[PBE] CrVP [P4/nmm]: crystallographic density Dx = 6.04 g/cm³, formation energy with respect to competing phases = 25 meV per atom, cohesive energy = 4.95 eV atom⁻¹, DOS(EF) = 0.70 per eV per atom
[r²SCAN+rVV10] CuLiI2 [P3m1]: E_f = -0.7 eV atom⁻¹
[r2SCAN] CuNi2Ca2Si4 [Cmcm]: crystallographic density Dx = 4.32 g/cm³, formation energy with respect to competing phases = 12 meV per atom, cohesive energy = 4.57 eV atom⁻¹, DOS(EF) = 0.36 per eV per atom
[r²SCAN+rVV10] wurtz-stannite GaCd2AgS4: volume = 23 Å³ per atom; vs experiment: volume 23.30 Å³/atom (293 K, diffraction)
[r2SCAN] LiB3C [P4/mbm]: volume = 9 Å³ per atom
[r2SCAN] Al5Ba4Ge3 [P-6m2]: crystallographic density Dx = 4.26 g/cm³, formation energy with respect to competing phases = 10 meV per atom, cohesive energy = 3.65 eV atom⁻¹, DOS(EF) = 0.50 per eV per atom
[r2SCAN] Ga2Th [P6/mmm]: bulk modulus K = 101 GPa
[r2SCAN] CuPtPd [I4mm]: E_f = -0.1 eV atom⁻¹
[r²SCAN+U] nickel(IV) fluoride [Cmce]: volume = 11 Å³ per atom
[PBE] Ga2Gd [P6/mmm]: crystallographic density Dx = 7.58 g/cm³, cohesive energy = 3.63 eV atom⁻¹, DOS(EF) = 0.47 per eV per atom
[PBE+U] CrMnAsO6 [P42nm]: maximum local moment m_max = 2.63 μB, magnetization = 0.00 T, energy change from FM to the most stable non-FM ordering = -9 meV per magnetic atom
[r2SCAN] RuCoSe4 [P21/c]: maximum local moment m_max = 1.20 μB, magnetization = 0.11 T, absolute value of the spin polarization at EF = 97 %, energy change from FM to the most stable non-FM ordering = 13 meV per magnetic atom
[r2SCAN] MnNi2Zn2 [P4/m]: maximum local moment m_max = 3.67 μB, magnetization = 0.73 T, absolute value of the spin polarization at EF = 0.0 %, energy change from FM to the most stable non-FM ordering = 54 meV per magnetic atom
[r2SCAN] Ni8MnS8 [Fm-3m]: maximum local moment m_max = 3.83 μB, magnetization = 0.03 T, absolute value of the spin polarization at EF = 25 %, energy change from FM to the most stable non-FM ordering = 35.6 meV per magnetic atom
[PBEsol+DMFT at 600 K] rock-salt nickel monoxide, double counting: following, kelvin: 600: magnetic-ion character at the poorer band edge in DMFT, set to 0 if gapless or if a wide band determines the gap = 0.0 %
[r2SCAN] Ni3W3SiP2 [P-62m]: E_f = -0.3 eV atom⁻¹
[r²SCAN+U] Yb4CeO5 [I4/m] (remark: the magnetic order is undecided): magnetization M = 0.0 μB/atom
[r²SCAN+rVV10] tin hypothiodiphosphate [R-3]: calculated electronic band gap = 1.7 eV
[r2SCAN] Mg2SeI2 [Ibam]: E_f = -1.2 eV atom⁻¹
[PBE] MnRbCs4S4 [I222]: E_f = -1.0 eV atom⁻¹
[G0W0 from r²SCAN] calcium metaborate(I): calculated smallest vertical QP gap minus fundamental QP gap (G₀W₀ without e–h interaction) = 0.17 eV
[r²SCAN+U] BaNdFe2O5 [P4/mmm]: volume = 13 Å³ per atom; vs experiment: volume 13.31 Å³/atom (diffraction)
[r²SCAN+U, with Eu²⁺ and U = 5 eV] Eu2BrClF2 [P4mm]: Eg (r2SCAN+U, 4f electrons included) = 3.36 eV
[HSE06] Y2Be2O5 [Pc]: calculated electronic band gap = 3.2 eV
[r²SCAN+U] AgCdZnF5 [Pmmm], no spin: volume = 18 Å³ per atom
[r²SCAN+rVV10] LiH6AsO6 [P3]: volume = 7 Å³ per atom
[r2SCAN] NbMoN [P4/nmm]: bulk modulus K = 304 GPa
[r²SCAN+rVV10] CuAcBa2Se4 [Cmc21]: volume = 31 Å³ per atom
[PBE] Sn2BO3Br [P-3c1]: crystallographic density Dx = 4.40 g/cm³, cohesive energy = 4.93 eV atom⁻¹
[HSE06] ZrSrN2 [R-3m]: calculated minimum vertical gap between the valence and conduction bands = 1.73 eV
[r2SCAN] CrCsO2 [I-4]: E_f = -1.9 eV atom⁻¹
[r2SCAN] CaPd2AuGe [P4/nmm]: crystallographic density Dx = 9.05 g/cm³, cohesive energy = 4.17 eV atom⁻¹, DOS(EF) = 0.38 per eV per atom